Simulation summary

With r2SCAN, we obtain for double perovskite LiLa₂NbO₆ ((001) in-plane biaxial strain of -1%) a lattice parameter a of 5.564 Å, a lattice constant b of 5.720 Å, a unit-cell parameter c of 9.739 Å, a density of 6.162 g/cc, a mean NN distance of 2.080 Å and a minimum distance from Nb to its nearest neighbors of 1.979 Å. Experiment gives LiLa2NbO6 (P21/c) a = 5.616, b = 5.767 Å (293 K, neutron powder diffraction, on the paper's own axes).
Calculations on LiCo₂GaO₄ (I-42m, no. 121) with HSE06 yield a lattice parameter a of 4.504 Å, a unit-cell parameter c of 8.977 Å, a density of 4.715 g/cc and a mean NN distance of 1.902 Å.
Calculations on MoPd₄ (R-3m, no. 166) with r2SCAN yield a lattice parameter a of 2.764 Å, a unit-cell parameter c of 33.96 Å, a density of 11.57 g/cc and a mean NN distance of 2.740 Å.
With HSE06, we obtain for PbSnTe₂ (R3m, no. 160) (-2.4% axial strain in the [1-100] direction) a lattice parameter a of 4.377 Å, a unit-cell parameter c of 24.70 Å, a density of 6.949 g/cc, a mean NN distance of 3.034 Å, a minimum distance from Te to its nearest neighbors of 3.000 Å and a maximum first-shell Te–neighbour separation r_max of 3.395 Å.